Computed values

RbCu₂VS₄ [Ama2] by HSE06+D3 → computed E_g (direct) 2.26 eV; vs experiment: band gap 1.45 eV (optical measurement)
Sr-åkermanite (strontium magnesium disilicate), geometry optimized with r2SCAN by LAK → computed E_g (direct) 5.57 eV
tantalum trichloride [C2/m] by RPBE → computed E_g (direct) 0.42 eV
antifluorite Mg2Sn [Fm-3m] by HSEsol → computed E_g (direct) 2.09 eV; vs experiment: smallest direct gap 1.2 eV
2H-tungsten diselenide by HSE06+D3 → computed E_g (direct) 2.13 eV; vs experiment: smallest direct gap 1.62 eV (300 K, piezoreflectance)
Rb₅Li₆B₁₁O₂₂ [C2] by r²SCAN0 → computed E_g (direct) 7.31 eV
Bi4Ge3O12 [I-43d] by HSE06, corrected for spin-orbit coupling → computed E_g (direct) 4.60 eV; vs experiment: band gap 4.1 eV (eulytite, 298 K, approximate value)
KYbSiS₄ [P2₁], geometry optimized with r2SCAN by B3LYP → computed E_g (direct) 1.85 eV
zero-dimensional perovskite tetracesium lead hexabromide [R3̄c] by MS2 → computed E_g (direct) 4.14 eV; vs experiment: optical gap 3.94 eV (single crystal, 295 K, optical absorption)
corundum-type Mg₄Ta₂O₉, geometry optimized with r2SCAN by HSE06 with spin-orbit coupling → computed E_g (direct) 5.92 eV
1T-zirconium(IV) sulfide, using the r2SCAN-rVV10 relaxed structure by r²SCAN0 → computed E_g (direct) 3.30 eV
chalcopyrite ZnSnP2 [I-42d] by HSEsol → computed E_g (direct) 1.74 eV; vs experiment: band gap 1.45 eV (chalcopyrite, 300 K, direct, undoped)
Pr₂Te₄O₁₁ [C2/c], geometry optimized with r2SCAN by LC-ωPBE (remark: 4f levels left out) → computed E_g (direct) 10.00 eV
iridarsenite (iridium diarsenide) [P2₁/c] by LAK → computed E_g (direct) 1.19 eV
post-perovskite CaPtO₃ by optB88-vdW → computed E_g (direct) 1.32 eV
gamma-Ag2WO4 [Fd-3m], on the r2SCAN structure by r²SCAN0 → computed E_g (direct) 4.36 eV; vs experiment: band gap 3.21 eV (powder, diffuse reflectance)
RbCuZrS₃ [Cmcm] by B3LYP → computed E_g (direct) 1.98 eV; vs experiment: band gap 1.44 eV (diffuse reflectance)
CdI2-type zirconium diselenide, using the r2SCAN-rVV10 relaxed structure by r²SCANh → computed E_g (direct) 1.87 eV; vs experiment: smallest direct gap 1.61 eV
rhombohedral SbI3 [R-3] by r2SCAN meta-GGA → computed E_g (direct) 2.36 eV; vs experiment: band gap 2.2 eV
Sc₃CrO₆ [R3̄] by r²SCAN0 → computed E_g (direct) 6.56 eV
BaLa₂In₂Se₇ [Pbam], using the r2SCAN-rVV10 relaxed structure by LC-ωPBE → computed E_g (direct) 5.92 eV
Na₆Si₃OS₈ [P2₁/c] by r²SCANh → computed E_g (direct) 4.82 eV
Zn2MoO4(SeO3) [P21], on the r2SCAN structure by G0W0 from r²SCAN → computed E_g (direct) 6.25 eV
InPS₄ [I4̄] by HSE06 hybrid DFT → computed E_g (direct) 3.70 eV; vs experiment: band gap 3.44 eV